AM05 predicts that TiTaRu2 (P4/mmm) has a volume per atom of 14.7 A^3/atom. CHGNet 0.3.0 (machine-learned potential) gives ReMoO6 (P42_12, #90) (remark: doubtful) a volume per atom of 13.9 A^3/atom. DFT (PBE) gives In3BP4 (P-43m, #215) (at a pressure of 2 GPa) a volume per atom of 21.4 A^3/atom. MACE-MPA-0 (machine-learned potential) gives W4VN5 (I4/m, #87) (at a pressure of 1.5 GPa) a volume per atom of 10.0 A^3/atom. DFT (PBEsol) gives alpha-ThSi2-type CaSi2 a volume per atom of 20.0 A^3/atom. Experiment gives CaSi2 (P-3m1) a volume of 22.25 Å³/atom (diffraction). DFT (PBEsol) predicts that CsPbBr2I (Amm2, #38) has a volume per atom of 43.6 A^3/atom. PET-OMat-S (machine-learned potential) predicts that Li2LaPb (Fm-3m, #225) has a volume per atom of 22.7 A^3/atom. PET-OMAD-S (machine-learned potential) gives stage-1 LiC6 (+3% equibiaxial strain in (0001)) a volume per atom of 8.9 A^3/atom.